Calculated properties

* rhombohedral Zr3WSe6 [#148]: PET-OMat-S (machine-learned potential) lowest optical phonon frequency at Γ (imaginary shown as negative) 91.94 cm-1
* tetragonal WRh4Al3 [#139]: PET-OMat-S (machine-learned potential) (remark: without LO-TO splitting) highest phonon wavenumber at q = 0 (without LO–TO splitting) 348 cm-1
* TlAgMnSnCl6 [R3]: PBEsol total magnetic moment per atom 0.50 μB per atom
* NaTbSe2 [R-3m], -1.5% biaxial strain in the (11-20) plane: MACE-MPA-0 (machine-learned potential) cell volume per atom 25.8 Å³ per atom
* orthorhombic Pd3Cu3Au2 [#65]: WC cell volume per atom 14.2 Å³ per atom
* cubic TaCo [#221], -3% (001) biaxial strain, out-of-plane dimension fixed: HSE06 (remark: not the ground state) calculated VBM–CBM gap 0.00 eV
* monoclinic C6H8N2 [#14]: rVV10 (remark: without LO-TO splitting) highest phonon wavenumber at q = 0 (without LO–TO splitting) 3054 cm-1
* trigonal Bi2GeN2O2 [#164]: vdW-DF-C09 calculated direct band gap 0.986 eV
* tetragonal LuGaSn2 [#129]: WC cell volume per atom 22.6 Å³ per atom
* InGaNSb [P3m1]: vdW-DF3-opt1 (remark: doubtful: it includes the strain energy of another functional's geometry) ΔHf 0.01 eV/atom
* rhombohedral AuYO2 [#166]: PBEsol ΔHf -2.30 eV/atom
* tetragonal W2Co3Al [#123]: PET-OMat-S (machine-learned potential) elastic stiffness coefficient c44 164.4 GPa, Poisson's ratio νH in the Hill approximation 0.274, polycrystalline longitudinal elastic wave velocity vl 5.662 km s⁻¹, polycrystalline shear wave velocity 3.159 km s⁻¹, elastic Debye temperature θD 449.8 K
* C15 NpRu2: r2SCAN+SOC (remark: doubtful) total magnetic moment per atom 0.75 μB per atom
* orthorhombic Pb3CdSe4 [#38], under 3 GPa pressure: TASK (remark: doubtful) imaginary refractive index (589 nm) 0.186
* Zr2TiV6Mn3 [Immm], -1% uniaxial strain along [001]: HSEsol N(E) within ~0.4 eV of EF 0.735 states/eV per atom
* Sr2Pd4As3 [I-4m2]: PET-OMat-S (machine-learned potential) elastic stiffness coefficient c44 25.81 GPa, Poisson's ratio νH in the Hill approximation 0.353, polycrystalline longitudinal elastic wave velocity vl 4.022 km s⁻¹, polycrystalline shear wave velocity 1.919 km s⁻¹, elastic Debye temperature θD 231.9 K
* cubic Pt7Pb [#225], biaxial ε∥ = -2%, (110) plane: PBEsol (remark: doubtful: the average over energy may be far from the value at the Fermi level itself, and can even change the other way) N(E) within ~0.2 eV of EF 1.060 states/eV per atom
* tetragonal tellurium(IV) oxide (TeO2) [#135]: PET-OMAD-S+D3(BJ) (machine-learned potential) cell volume per atom 15.0 Å³ per atom; vs experimental value: TeO2 (P41212): volume 14.66 Å³/atom (diffraction)
* Pb2SnSTe2 [I4/mmm]: r2SCAN50 calculated VBM–CBM gap 2.16 eV
* triclinic C18H12N6NiS4 [#2]: r2SCAN+D3(BJ) longest C–neighbour distance in the first coordination sphere 1.406 Å
* orthorhombic BeCu2SiSe4 [#38]: BEEF-vdW N(E) within ~0.4 eV of EF 0.244 states/eV per atom, energy difference ΔE with respect to the I-42m ordered configuration 35.75 meV/atom
* triclinic C12H12N2Te2 [#2]: r2SCAN+D3(BJ) longest H–neighbour distance in the first coordination sphere 1.094 Å
* anatase TiO2 [I41/amd], -3% biaxial strain in the (001) plane: GFN1-xTB (tight binding) elastic strain energy 12.71 meV/atom, average in-plane normal stress (+ tensile, − compressive) -6.573 GPa
* Cd3HgS4 [R-3m]: HSE06 calculated VBM–CBM gap 0.50 eV